We ran r2SCAN on TiGe (F-43m, no. 216) and found that its volume per atom is 24.7 Å^3/atom.

When CuPt-ordered Ga2PAs is calculated with HSE06@PBE, the computed energy band gap is 1.98 eV. In the lab, Ga2PAs (alloy, F-43m) shows a band gap of 2.0 eV (300 K).

We ran LDA on CdHg3STe3 (Pmm2, no. 25) ([100] axis strained uniaxially by +2.25%) (remark: without LO-TO splitting) and found that its highest optical phonon frequency at Γ is 247 1/cm.

When Al3GaO6 (R-3, no. 148) (R-3 ordering, 29% unlike pairs) is calculated with PBEsol, the volume per atom is 8.9 Å^3/atom.

When Ge3Si3N8 (R-3m, no. 166) is calculated with GLLB-SC, the average electron effective mass is 0.35 m₀.

When GeBi4Te7 (P-3m1, no. 164) is calculated with MACE-MPA-0 (machine-learned potential) (remark: doubtful: it includes the strain energy of another functional's geometry), the formation energy is -0.25 eV atom⁻¹. In experiments on it, the formation enthalpy is -191 kJ/mol (quantitative DTA).

When CsRbFe4As4 (C2/m, no. 12) (FM ordering) is calculated with PBEsol, the net spin moment is 0.28 Bohr magnetons per atom.

We ran PET-OMat-S (machine-learned potential) on L12 AuCu3 (Pm-3m) and found that its volume per atom is 13.4 Å^3/atom. When AuCu3 (Pm-3m) is measured, the volume is 13.08 Å³/atom (diffraction).

When Pt3Sb (I4/mmm, no. 139) is calculated with PBE, the unit cell dimension a is 3.987 Å, the unit cell dimension c is 17.32 Å, the density is 17.06 g/cm^3, the average nearest-neighbor distance is 2.806 Å, the minimum first-shell distance around Pt is 2.801 Å and the largest Pt–ligand distance in the first coordination shell is 3.091 Å. As measured, it has a = 3.94, c = 16.96 Å (D023).

When SnLa2TiO6 (R-3, no. 148) is calculated with r2SCAN+rVV10, the computed minimum direct energy gap is 1.530 eV.

We ran PBEsol on Pb11Bi (Pmm2, no. 25) ([001] axis strained uniaxially by -1.6%) (remark: doubtful: the k-mesh, or the interpolation on it, may be too coarse) and found that its unit cell dimension a is 3.503 Å, its lattice parameter b is 17.13 Å, its unit cell dimension c is 5.916 Å, its average nearest-neighbor distance is 3.433 Å, its minimum first-shell distance around Bi is 3.433 Å and its largest Bi–ligand distance in the first coordination shell is 3.587 Å.

When hcp Au (P63/mmc) (+1% biaxial strain in the (11-20) plane) is calculated with PBE, the volume per atom is 18.0 Å^3/atom. Experiment gives unstrained Au (P63/mmc) a volume of 17.77 Å³/atom (diffraction).

When Sr2HfZrO6 (P4/mbm, no. 127) is calculated with PBE (remark: doubtful: it includes the strain energy of another functional's geometry), the formation energy is -3.44 eV atom⁻¹.

When indium(III) nitride (F-43m, no. 216) ([111] axis strained uniaxially by +2%) is calculated with LDA, the E_strain is 4.028 meV/atom and the tension-positive uniaxial stress is 4.250 GPa.

We ran MACE-MPA-0 (machine-learned potential) on Ba2ScTaO6 (Pmm2) (+3% uniaxial strain along [100]) and found that its volume per atom is 14.8 Å^3/atom.

We ran MACE-MPA-0+D3(BJ) (machine-learned potential) on InGa2AsSb2 (Cm) and found that its volume per atom is 28.6 Å^3/atom.

We ran PBEsol on CoNi4Cu5 (P-6m2, no. 187) ((0001) in-plane biaxial strain of -0.75%) (remark: doubtful) and found that its unit cell dimension a is 2.439 Å, its unit cell dimension c is 20.59 Å, its density is 9.566 g/cm^3, its average nearest-neighbor distance is 2.439 Å, its minimum first-shell distance around Co is 2.439 Å and its largest Co–ligand distance in the first coordination shell is 2.496 Å.

When tetragonal BaTiO3 (P4mm) is calculated with PBE+SOC (remark: doubtful), the mh* (harmonic average over directions) is 1.127 m₀.

We ran MACE-MPA-0 (machine-learned potential) on GaAl2BN4 (P3m1, no. 156) (remark: without LO-TO splitting) and found that its highest optical phonon frequency at Γ is 1022 1/cm.

We ran PBE on Pt3P (I-4, no. 82) and found that its density is 16.35 g/cm^3, its average nearest-neighbor distance is 2.373 Å, its unit cell dimension a is 11.57 Å, its unit cell dimension c is 3.736 Å and its average distance from the Pt site to its first coordination shell is 2.962 Å.

We ran r2SCAN+D3(BJ) on SnSi7C8 (P3m1, no. 156) and found that its mh* (harmonic average over directions) is 0.610 m₀.

We ran PBE on Mo2RhPtAl4 (R-3m) (at 12 GPa) (remark: doubtful) and found that its net spin moment is 0.13 Bohr magnetons per atom.

When MoSTe (R3m, no. 160) ([1-100] axis strained uniaxially by +2%) is calculated with r2SCAN+D3(BJ), the computed energy band gap is 0.55 eV.

We ran PBEsol on YSc4N5 (I4/mmm, no. 139) (remark: without LO-TO splitting) and found that its highest optical phonon frequency at Γ is 633 1/cm.